We ran r²SCAN on the point defect Eu_In (site 2 of 2) in AsGa2InN2 in P3m1, #156 (1 out of 8) (remark: doubtful) and found that its substitutional energy is -1.72 eV.
We ran HSE06 on the neutral point defect N_i in BaGeRhSr in R3m, #160 (28-atom cell, chemical potentials of the pure elements) (remark: doubtful: it includes the strain energy of another functional's geometry) and found that its defect formation enthalpy ΔH_f is 0.82 eV.
When lanthanum vanadate(001) in I41/a, #88 (film 14.8 angstroms in thickness) is calculated with HSE06, the average nearest-neighbour interatomic distance is 1.829 angstrom, the distance between the top and bottom atomic planes of the slab is 13.66 angstrom and the minimum interatomic distance is 1.671 angstrom.
We ran HSE12s on AgBaSe3Y in Cmcm, #63 and found that its theoretical direct gap E_g,dir is 2.417 eV.
We ran PET-MAD-S 1.6 (machine-learned potential) on the neutral point defect V_Si in CoIrSi2Sr2 in P-4m2, #115 (24-atom cell, chemical potentials of the pure elements) and found that its defect formation enthalpy ΔH_f is 3.04 eV.
When Ba2La4O2Sb3 in I4/mmm, #139 is calculated with PBEsol, the density of electronic states g(E) within roughly 0.4 eV on either side of the Fermi level is 0.425 states/eV per atom, the polycrystalline shear modulus in the Voigt-Reuss-Hill approximation is 28.90 GPa, the E_Hill is 73.80 GPa, the C11 is 103.5 GPa, the C12 is 48.16 GPa and the C13 is 28.22 GPa.
When Sn substituting for Si (site 2 of 2) in Pd2Si in P31m (1 in 9) is calculated with PBEsol, the unit cell dimension a is 6.572 angstrom, the unit-cell parameter c is 3.413 angstrom, the average bond length at the dopant site (9 nearest neighbors) is 2.704 angstrom and the volumetric strain based on volume per atom is 2.273 %.
When CSc3Zn in Cmcm, #63 is calculated with HSE06, the cell volume per atom is 18.3 Å³ per atom.
When CaHgO2 in R-3m, #166 is calculated with HSE12, the theoretical energy gap is 4.29 eV.
When Ge2Hf3Ru3Si in P-62m, #189 is calculated with MACE-MPA-0 (machine-learned potential), the polycrystalline shear modulus in the Voigt-Reuss-Hill approximation is 90.57 GPa, the E_Hill is 238.4 GPa, the C11 is 326.9 GPa, the C12 is 147.1 GPa, the C13 is 176.0 GPa and the C33 is 291.2 GPa.
We ran vdW-DF2 on Au substituting for Cu in PtAgCu2 in I4/mmm (1 in 16) and found that its density of electronic states g(E) within roughly 0.4 eV on either side of the Fermi level is 0.289 states/eV per atom.
We ran r2SCAN+rVV10 on the point defect Sb_S (next to 1 Be and 3 Zn) in BeCdS4Zn2 in R3m, #160 (1 out of 16) (remark: doubtful: the moment doesn't fit the electron count, so bands are partly filled on this k-mesh) and found that its net μ_spin per cell is 0.778 μ_B and its highest spin magnetic moment among all atomic sites is 0.158 μ_B.
When a neutral F vacancy in Rb2PdF2Cl2 in Pmm2 (28-atom cell) is calculated with PBEsol, the theoretical largest energy gap near the Fermi level is 1.332 eV and the theoretical HOMO-LUMO gap is 0.581 eV.
When the neutral point defect Zn_Mg (site 2 of 3) in Cd3Mg3O8Zn2 in Amm2, #38 (32-atom cell, chemical potentials of the pure elements) is calculated with r²SCAN (remark: doubtful: it includes the strain energy of another functional's geometry), the defect formation enthalpy ΔH_f is 2.83 eV.
When Br2TaTe2(010) in C2/m, #12 (film 12.5 angstroms in thickness) is calculated with PBEsol, the workfunction is 5.53 eV.
When the point defect Cl_Te (site 2 of 2) in AsSn2Te in P-3m1, #164 (1 out of 9) is calculated with r²SCAN, the substitutional energy is -0.98 eV.
When Hg4Mg6S2Se7Te in Pm, #6 is calculated with MACE-MPA-0 (machine-learned potential), the polycrystalline shear modulus in the Voigt-Reuss-Hill approximation is 15.50 GPa, the E_Hill is 41.38 GPa, the max. Γ phonon freq. (computed cell) is 336.9 cm^-1, the alloy formation enthalpy from the R3m parent compounds Hg2Mg3SSe4 and Hg2Mg3STe4 is -11.55 meV atom⁻¹, the Hill-averaged Poisson ratio is 0.335 and the aggregate compressional wave velocity V_P is 3.557 km/s.
When A15 Nb3Pt is calculated with PBEsol (remark: doubtful: the average over energy may be far from the value at the Fermi level itself, and can even change the other way), the density of electronic states g(E) within roughly 0.4 eV on either side of the Fermi level is 1.087 states/eV per atom.
We ran PBEsol on BaCaZn(010) in C2/m, #12 (film 6.7 angstroms in thickness) and found that its theoretical energy gap is 0.00 eV.
When americium(III) chloride(0001) in P63/m, #176 (film 6.2 angstroms in thickness) is calculated with PBEsol+U (remark: doubtful: it includes the strain energy of another functional's geometry), the specific surface energy is 0.47 J m-2.
When Co4Cu2Ni(11-20) in R-3m, #166 (film 3.7 angstroms in thickness) is calculated with r²SCAN, the density of electronic states g(E) within roughly 0.2 eV on either side of the Fermi level is 0.715 states/eV per atom, the spin polarisation of the electronic states near the Fermi level is -60.54 % and the highest spin magnetic moment among all atomic sites is 2.035 μ_B.
We ran r²SCAN on PbS2Sn(100) in Pmmn, #59 (film 6.2 angstroms in thickness) (remark: doubtful: it includes the strain energy of another functional's geometry) and found that its specific surface energy is 0.51 J m-2.
We ran HSE06 on the point defect Sn_Ga in GaNTi2 in P63/mmc, #194 (1 out of 8) and found that its density of electronic states g(E) within roughly 0.4 eV on either side of the Fermi level is 0.318 states/eV per atom.
We ran PBEsol on Y3Ni2Zn in P4/mmm and found that its density of electronic states g(E) within roughly 0.4 eV on either side of the Fermi level is 0.695 states/eV per atom.
When the point defect Sc_Ge in Ge3Y5 in P63/mcm, #193 (Sc doping level: 8.33%) is calculated with HSE06, the density of electronic states g(E) within roughly 0.4 eV on either side of the Fermi level is 0.536 states/eV per atom.
When BZO(11-20) in R-3c, #167 (film 11.8 angstroms in thickness) is calculated with r²SCAN, the theoretical direct gap E_g,dir is 4.110 eV. Experiment gives bulk BaZrO3 (cubic perovskite, Pm-3m) a smallest direct gap of 4.89 eV (UV-visible transmittance).
When HfNi3Pt3Ti in Fmmm, #69 is calculated with PBEsol, the cell volume per atom is 13.6 Å³ per atom.
When Fe4Ge5La4Si3 in Cm, #8 is calculated with PBEsol, the heat of formation is -0.68 eV/atom.
We ran LAK on Pb2S2SnTe(11-20) in P-3m1, #164 (film 6.4 angstroms in thickness) (remark: doubtful: it includes the strain energy of another functional's geometry) and found that its specific surface energy is 0.44 J m-2.
We ran r2SCAN-L on the point defect Zn_Pt (site 1 of 4) in In2Pt9W in P4/mmm, #123 (Zn doping level: 5.56%) and found that its density of electronic states g(E) within roughly 0.4 eV on either side of the Fermi level is 0.516 states/eV per atom.
We ran LDA on GeSiW in I4mm, #107 and found that its density of electronic states g(E) within roughly 0.4 eV on either side of the Fermi level is 0.211 states/eV per atom.
When the point defect W_Mo in MoTa7 in P4/mmm, #123 (1 out of 4) is calculated with PBEsol, the density of electronic states g(E) within roughly 0.4 eV on either side of the Fermi level is 1.178 states/eV per atom.